Q: What does optPBE-vdW give for gallium at the palladium position (Ga_{Pd}) in Pd3In7 [Im-3m, No. 229] (substitution level 1/12) (remark: doubtful: it includes the strain energy of another functional's geometry)?
A: The substitutional energy is 1.7 eV.

Q: What does SG4 give for neutral silicon on the tantalum site (Si_{Ta}) (site 2 of 2) in Ta2TiSi3C6 [P3m1, No. 156] (relative to the pure elements, supercell of 36 atoms) (remark: doubtful: it includes the strain energy of another functional's geometry)?
A: The E_form is -0.3 eV.

Task: estimate the RPA@r²SCAN result for AlTaNbW5 [Pm, No. 6].
Answer: mixing energy relative to AlTa2W5 and AlNb2W5 in the Pm structure 1.011 meV atom⁻¹

Q: What does optB88-vdW give for P substituting for S (site 1 of 3) in Ge2Sb4S3Te5 [Cm] (1 in 9)?
A: The calculated largest gap near E_F is 0.243 eV and the calculated HOMO-LUMO gap is 0.000 eV.

Q: What does PBE0@PBE give for a two-dimensional (2D) nanosheet of CdI2-type HfS2 (2 ML)?
A: The calculated direct gap E_g,dir is 3.753 eV.

Q: What does DFT (r2SCAN) give for Ga4AlP3As2 [Cm, No. 8]?
A: The unit cell dimension a is 12.99 Å, the unit-cell edge length b is 3.920 Å and the unit-cell parameter c is 9.593 Å.

Task: estimate the hybrid DFT (HSE06) result for Ir4Rh2Co2Al7Ga [R-3m, No. 166] (two widely spaced dopants) (remark: doubtful: it includes the strain energy of another functional's geometry).
Answer: pair binding energy (negative = bound) 0.006 eV

Task: estimate the hybrid DFT (HSE06) result for mercury at the silver position (Hg_{Ag}) in delafossite AgGaO2 [R-3m, No. 166] (14.3% Hg doping).
Answer: calculated largest gap near E_F 1.105 eV and calculated HOMO-LUMO gap 0.000 eV
When undoped AgGaO2 (3-layer polytype, R-3m) is measured, the band gap is 2.5 eV (powder, diffuse reflectance).

Task: estimate the DFT (LDA) result for a (001) slab of CuSn2 (thickness ~12 Å, Al replacing the outermost Sn atoms).
Answer: E_vac − E_F 4.1 eV

Task: estimate the DFT-PBEsol result for Mg2ZnO3 [Ama2, No. 40].
Answer: calculated direct gap E_g,dir 2.025 eV

Task: estimate the DFT-PBEsol result for the (10-11) surface of Ti2V2W3 [R-3m] (7.5 Å film).
Answer: E_vac − E_F 3.6 eV

Q: What does optB86b-vdW give for YAgSe2(10-10) [P-3m1, No. 164] (t_film = 13.9 Å)?
A: The electron affinity (EA) is 4.3 eV.

Task: estimate the DFT (r2SCAN) result for Sn substituting for Zn in Ag3Zn2Al6 [R-3m] (1 in 8) (remark: doubtful).
Answer: substitutional energy 0.8 eV

Q: What does HSE12s give for ReAl12(001) [Im-3, No. 204] (t_film = 11.2 Å)?
A: The calculated energy band gap is 0.0 eV.

Task: estimate the mBEEF result for FePt4Ni4(100) [I4/mmm, No. 139] (t_film = 7.8 Å) (remark: doubtful: it includes the strain energy of another functional's geometry).
Answer: γ_surf 2.1 J/m^2

Task: estimate the DFT (r2SCAN) result for platinum at the iron position (Pt_{Fe}) (12-fold site) in Fe5Al8 [I-43m, No. 217] (substitution level 1/10).
Answer: DOS within ~0.4 eV of E_F 0.389 states/eV per atom, near-E_F spin polarization -35.50 %, net spin magnetization integrated over the cell 14.98 μB and largest single-site spin moment (m_max) 2.307 μB

Q: What does MACE-MPA-0+D3(BJ) (machine-learned potential) give for Cu2Sb2SeSTe2 [P2/m]?
A: The compression modulus is 43 GPa.

Q: What does PET-OMat-S (machine-learned potential) give for Fe2P-type Pt2Ge [P-62m, No. 189]?
A: The polycrystalline shear modulus in the Voigt-Reuss-Hill approximation is 23.89 GPa, the Young's modulus (Voigt–Reuss–Hill average) is 68.62 GPa, the C11 is 208.6 GPa, the C12 is 184.9 GPa, the C13 is 164.8 GPa and the C33 is 184.8 GPa.

Q: What does hybrid DFT (HSE06) give for platinum at the tin position (Pt_{Sn}) in CoSn2 [I4/mcm, No. 140] (substitution level 1/16) (remark: doubtful: this method may have relaxed the cell to another structure than the given one)?
A: The DOS within ~0.4 eV of E_F is 0.370 states/eV per atom.

Q: What does DFT (r2SCAN) give for Ag5Au3Sn [Imm2, No. 44]?
A: The DOS within ~0.4 eV of E_F is 0.258 states/eV per atom and the mixing energy relative to Ag8Sn and Au8Sn in the I4/mmm structure is -56.86 meV atom⁻¹.

Q: What does TM give for nitrogen at the carbon position (N_{C}) (next to 3 Mo and 1 Ta) in TaMoSiC3 [P3m1, No. 156] (substitution level 1/12) (remark: doubtful: the average over energy may be far from the value at the Fermi level itself, and can even change the other way)?
A: The DOS within ~0.4 eV of E_F is 0.419 states/eV per atom.

Q: What does EAM (force field) give for Ti6Co2NiPd3 [Cmmm]?
A: The atomic volume is 15 Å^3/atom.

Q: What does hybrid DFT (HSE06) give for a neutral vacant nitrogen site (Va_{N}) (site 2 of 4) in CaP2N4 [Cc, No. 9] (relative to the pure elements, supercell of 28 atoms) (remark: doubtful: it includes the strain energy of another functional's geometry)?
A: The E_form is 3.5 eV.

Task: estimate the DFT-PBEsol result for Mg3Ga2Al [Ibam, No. 72].
Answer: heat of formation -0.1 eV per atom

Task: estimate the DFT (r2SCAN) result for a neutral N interstitial in YPdAl [Pnma] (24-atom cell).
Answer: DOS within ~0.4 eV of E_F 0.440 states/eV per atom

Q: What does DFT-PBEsol give for CsVI3(10-10) [P63/mmc, No. 194] (t_film = 20.7 Å) (remark: not the ground state)?
A: The ionization energy is 3.0 eV.

Q: What does DFT (r2SCAN) give for SrTiO3(10-11) [R-3, No. 148] (t_film = 17.8 Å)?
A: The ionization energy is 4.7 eV.
Experimentally, SrTiO3 (cubic perovskite, Pm-3m) has an ionisation energy of 7.5 eV ((001) face, photoelectron spectroscopy).

Q: What does hybrid DFT (HSE06) give for GeSc2Te4 [I-4m2]?
A: The calculated energy band gap is 0.8 eV.

Task: estimate the PET-MAD-S 1.6 (machine-learned potential) result for Hf6CN5 [Cmmm, No. 65] (remark: without LO-TO splitting).
Answer: highest Γ-point phonon frequency 604 cm-1

Q: What does revPBE0 give for tin at the bismuth position (Sn_{Bi}) in FeBi2HfO6 [P21/c, No. 14] (substitution level 1/8)?
A: The net spin magnetization integrated over the cell is 17 μB and the largest single-site spin moment (m_max) is 4.206 μB.

Q: What does DFT (LDA) give for indium at the tin position (In_{Sn}) (site 1 of 3) in ordered Si0.5Ge0.125Sn0.375 [P3m1, No. 156] (8.33% In doping)?
A: The DOS within ~0.4 eV of E_F is 0.129 states/eV per atom.

Task: estimate the DFT-PBEsol result for iridium at the hafnium position (Ir_{Hf}) in cubic Hf3N4 (substitution level 1/12) (remark: doubtful: the moment doesn't fit the electron count, so bands are partly filled on this k-mesh).
Answer: net spin magnetization integrated over the cell 0.791 μB and largest single-site spin moment (m_max) 0.278 μB